## Ta3MoC4 (space group I4/mmm)
GGA-PBEsol results
computed bandgap energy: 0.0 eV

## Sn₂As₂Se₅ (space group P3̄m1), +3% shear strain between [1-100] and [0001]
HSE06+D3 results
computed bandgap energy: 0.3 eV

## 36H-carborundum (space group P3m1), -1.5% biaxial strain in the (0001) plane
DD-PBE0 results
computed bandgap energy: 2.7 eV
experiment: unstrained SiC (α, P63mc): band gap = 3.03 eV (0 K)

## Rb₂ZnGeSe₄ (space group P4/nbm)
DFT-LDA results
computed bandgap energy: 1.4 eV

## CaPdAu (space group Imma), on the lattice of CaPdCu
HSE results
computed bandgap energy: 0.0 eV

## Rb₂NaZnF₆ (space group Fm3̄m)
MS0 results
computed bandgap energy: 0.0 eV

## sulvanite Cu3NbS4 (space group P-43m)
evGW@r2SCAN results
remark: doubtful: the step to a band edge, which was taken from another method's bands, may not hold here
computed bandgap energy: 2.9 eV

## Mg3HgZn2S6 (space group Cm)
evGW@r2SCAN results
computed bandgap energy: 3.7 eV

## TaPt₂S₂Se₄ (space group P3m1), on the lattice of TaSn2S2Se4
SCAN results
computed bandgap energy: 0.0 eV

## BaSb (space group Fm3̄m)
HSE results
computed bandgap energy: 0.0 eV

## Sr₂ZrTiO₆ (space group P2₁/c), on the lattice of Sr2ZrSnO6
GGA-PBEsol results
computed bandgap energy: 2.5 eV

## TaS₂ (tantalum disulphide) (space group R3̄m), +2.4% uniaxial strain along [11-20]
r2SCAN+D3(BJ) results
computed bandgap energy: 0.0 eV

## Cs₅AuO₂Te (space group P4/mmm), -1.5% uniaxial strain along [001]
HSE results
computed bandgap energy: 2.2 eV

## Ga₄AlBAs₄Sb₂ (space group Cm)
HSEsol results
computed bandgap energy: 1.1 eV

## GaAl₄N₅ (space group I4̄)
PBEsol+D3(BJ) results
computed bandgap energy: 3.2 eV

## CoPt₄Ni₃ (space group I4/mmm)
WC results
computed bandgap energy: 0.0 eV

## AsCl₃ (butter of arsenic) (space group R3̄), at 8 GPa
DSH results
computed bandgap energy: 4.7 eV

## ZnPd₂Ag (space group Fm3̄m), on the lattice of MgPd2Ag
r²SCAN results
computed bandgap energy: 0.0 eV

## Sc2AuIn8 (space group P4/mmm)
GGA-PBEsol results
computed bandgap energy: 0.0 eV

## beta-niobium hemicarbide, at 9 GPa
AM05 results
computed bandgap energy: 0.0 eV
experiment: NbC0.5 (alloy, orthorhombic) at ambient pressure: band gap = 0 eV (a metal, no gap)

## C₄Cl₃CoO₄Si (space group R3), +1.5% uniaxial strain along [11-20], other dimensions held
r2SCAN+D3(BJ) results
computed bandgap energy: 4.1 eV

## Pb2Cd2SnS5 (space group I4mm)
HSE results
computed bandgap energy: 0.6 eV

## HgZn4SeTe4 (space group Cm), at 6 GPa
r²SCAN results
computed bandgap energy: 1.2 eV

## UWN₄ (space group P4/mmm), +1.5% biaxial strain in the (001) plane, other dimensions held
SG4 results
computed bandgap energy: 0.0 eV

## CdGa₄As₄Se (space group R3m), +2% uniaxial strain along [11-20]
GGA-PBEsol results
remark: doubtful: the gap is so narrow that the bands may be crossed or inverted
computed bandgap energy: 0.1 eV

## KInSe2 (space group I-42d)
r²SCAN results
computed bandgap energy: 1.9 eV
experiment: KInSe2 (C2/c): optical gap = 2.71 eV (at an unstated temperature, from a Tauc plot of absorption, on a film)

## SrCaPb₂Se₄ (space group Imma)
GGA-PBEsol results
computed bandgap energy: 1.7 eV

## Mg₃SnSe₂Te₂ (space group R3m), -1.2% biaxial strain in the (11-20) plane
HSE results
computed bandgap energy: 0.6 eV

## Ta2WB6 (space group R-3m), +2% uniaxial strain along [11-20]
r²SCAN results
computed bandgap energy: 0.0 eV

## Sc₄Ag₂ZnAl (space group R3̄m)
GGA-PBEsol results
computed bandgap energy: 0.0 eV

## In₂Pt (space group I4/mcm), on the lattice of In2Cu
GGA-PBEsol results
computed bandgap energy: 0.0 eV

## SnGe₅SeTe₅ (space group Cm), +3% uniaxial strain along [001]
HSE results
remark: doubtful: the cells may differ in a second way, such as a distortion that only some of them made, so their differences needn't come from the stated change
computed bandgap energy: 0.8 eV